First-principles data

compound, space group, system, theory, remark, result, measured
rock-salt vanadium(III) nitride, Fm-3m, -, GFN1-xTB (tight binding), -, mean atomic volume 8.3 Å^3/atom, volume 8.79 Å³/atom (diffraction)
TaNbN, P4/nmm, -, DFT-PBE, -, DOS within ~0.2 eV of EF 0.596 states/eV per atom; G_VRH 106.3 GPa; Hill-averaged Young's modulus 280.0 GPa; stiffness matrix element C11 426.9 GPa; stiffness matrix element C12 170.8 GPa; stiffness matrix element C13 184.9 GPa, -
Mg2Cr2Nb2O9, C2, -, PBE+U, -, cell length a 9.186 Å; b 5.252 Å; lattice parameter c 14.41 Å; conventional unit-cell parameter β 90.40 °, -
ilmenite-type ZnGeO3, R-3, +1% biaxial strain in the (10-10) plane, rigid-ion Morse (force field), -, mean atomic volume 9.9 Å^3/atom, -
ordered Cd0.2Zn0.8Te, I-4m2, -, bond-order (force field), -, mean atomic volume 28.6 Å^3/atom, -
CdZnSSe, P3m1, under +1.12% shear between [0001] and [11-20], DFT-PBE, -, E_strain 0.173 meV atom⁻¹; shear component of the stress tensor 0.198 GPa, -
Rb2BiNbO6, Fm-3m, -, DFT-r2SCAN, -, G_VRH 107.0 GPa; Hill-averaged Young's modulus 258.8 GPa; stiffness matrix element C11 325.3 GPa; stiffness matrix element C12 60.32 GPa; stiffness matrix element C44 92.69 GPa; ν (Hill average) 0.210, -
MgCd2Zn3O6, Cm, biaxially strained by +3.6% in the (100) plane, DFT-PBEsol, -, harmonic mean of the directional hole effective masses 0.344 m0; E_strain 13.69 meV atom⁻¹; average in-plane stress (σxx + σyy)/2 (tensile > 0) 4.767 GPa, -
hcp elemental magnesium, -, -, DFT-PBEsol, doubtful, mean carrier speed at the Fermi energy 9.396 10⁵ m/s, -
Si5CGe4, Imm2, biaxially strained by +1.5% in the (001) plane, DFT (LDA), -, computed VBM–CBM gap 0.00 eV, -
SnGeS4, P3m1, -, DFT (LDA), -, electron band mass 0.32 m0, -
InAlAsSb, Pm, -, PET-MAD-S 1.6 (machine-learned potential), -, mean atomic volume 28.7 Å^3/atom, -